Benchmark for Ba3Sr4(BO3)3F5 (P63mc)

Volume. Measurements give 14.86 Å³/atom (293 K, diffraction). Calculations give 14.65 Å³/atom with r2SCAN meta-GGA.

Density. Measurements give 4.814 g/cm³ (calculated from X-ray cell, X-ray diffraction). Calculations give 4.88 g/cm³ with r2SCAN meta-GGA.